LuBi3O6 (R-3, no. 148); hybrid DFT (HSE06); computed band gap 3.5 eV
BaCa2Y6O12 (P-6, no. 174); DD-r²SCANH with spin-orbit coupling; computed band gap 5.7 eV
ScIr3B2 (P-62m, no. 189); DFT (r2SCAN); computed band gap 0.0 eV
TeSe5 (C2, no. 5); hybrid DFT (HSE06); computed band gap 1.4 eV
Nb3Cl7 (Cmce, no. 64), start: r²SCAN; GW (G0W0@r²SCAN); computed band gap 1.9 eV
Mg2BiN (Cmcm, no. 63); hybrid DFT (HSE06); computed band gap 0.0 eV
CuCdAlTe3 (Cm, no. 8); hybrid DFT (HSE06); computed band gap 1.5 eV
chalcopyrite magnesium silicon arsenide (I-42d, no. 122); DD-RSH-CAM with spin-orbit coupling; computed band gap 1.9 eV [observed: band gap 1.83 eV]
strontium tetraborate (Pmn21, no. 31); r²SCAN0; computed band gap 10.5 eV [observed: optical gap 10.33 eV (orthorhombic Pmn21, optical absorption edge)]
sulphotsumoite (Bi3Te2S); r²SCAN+rVV10 (remark: without spin-orbit coupling); computed band gap 0.0 eV
Sr2Fe3O3Se2 (Pbam); hybrid DFT (HSE06); computed band gap 3.2 eV
stephanite (Ag5SbS4); hybrid DFT (HSE06); computed band gap 1.6 eV [observed: band gap 1.6 eV (stephanite)]